Calculated properties

BaAu2P4 [Fddd], (010) in-plane biaxial strain of +2% | r2SCAN (remark: without LO-TO splitting) | highest zone-center phonon: 454 cm⁻¹
AgRbBi2S4 [C2] | PBEsol (remark: without LO-TO splitting) | highest zone-center phonon: 297 cm⁻¹
Mg3Zn2Se5 [I-4m2] | r2SCAN+D3(BJ) | static dielectric constant: 7.6
ClF [P21/c], at 6 GPa | LDA | volume: 13.5 Å³ per atom
RhNi2Co3 [P4/mmm] | MACE-MPA-0 (machine-learned potential) | lowest optical phonon at the zone centre (negative if imaginary): 97.95 cm⁻¹
MgZnSi2As4 [I-4] | LDA | formation energy: -0.20 eV per atom
Al5N2P3 [Imm2] | r2SCAN | lattice constant a: 3.543 Å | lattice constant b: 17.83 Å | lattice constant c: 4.989 Å | density: 2.695 g/cm³ | mean distance to the nearest neighbour: 2.056 Å | mean distance from P to its 4 nearest neighbours: 2.328 Å
Rb2Ag2SeTe [P-6m2] | PBEsol | formation energy: -0.62 eV per atom
H [I4/mmm], pressurized to 1 GPa | MACE-MPA-0+D3(BJ) (machine-learned potential) (remark: without LO-TO splitting) | highest zone-center phonon: 4339 cm⁻¹; vs measured: H2 (P63/mmc) at ambient pressure: highest zone-centre phonon = 4150 cm⁻¹ (coherent Raman spectroscopy of the Q1(0) vibron)
LaYPtGe [Amm2] | PET-MAD-S 1.6 (machine-learned potential) | bulk modulus: 73 GPa
Li2HgSe2 [I4/mmm] | HSE06 | calculated smallest direct gap: 1.393 eV
SrCuAgGeS3Se [P1] | MS0 | hole mass (harmonic mean over directions): 0.754 m_e | energy of mixing from SrAg2GeS3Se and SrCu2GeS3Se in the P1 structure: 5.215 meV/atom
HfNbRuCu [Pmmm] | HSE06 | lowest optical phonon at the zone centre (negative if imaginary): -44.29 cm⁻¹
In2GaAl2As5 [I-4m2] | LDA | volume: 24.3 Å³ per atom
GaAl3SbAs3 [R3m], -1.2% uniaxial deformation along [1-100] | r2SCAN | calculated band gap: 0.67 eV
Na3Ir3SeS5 [Cm] | HSE06 | volume: 18.2 Å³ per atom
Cd3Ir2Ag [P4/mmm] | LAK | formation energy: 0.15 eV per atom
TaMo3 [P4/mmm] | LDA | volume: 15.5 Å³ per atom
Al3BN2P2 [P-4m2] | PET-OMat-S+D3(BJ) (machine-learned potential) | bulk modulus: 144 GPa
HgZn5Te6 [C222] | PBEsol+D3 | calculated band gap: 0.90 eV
CuSnSb [Pmn2_1] | r2SCAN+rVV10 | density of states within about 0.2 eV of the Fermi level: 0.377 states/eV per atom
SrCoRuGe2 [I-4m2] | HSE06 | calculated band gap: 0.00 eV
In4GaSb3As2 [R3m] | N12 | volume: 30.9 Å³ per atom
Ti2Mo3WC3 [P3m1] | PET-OMAD-S (machine-learned potential) | elastic constant C44: 44.35 GPa | Poisson's ratio (Hill average): 0.343 | longitudinal speed of sound in a polycrystal: 6.119 km/s | transverse speed of sound in a polycrystal: 2.993 km/s | elastic Debye temperature: 434.0 K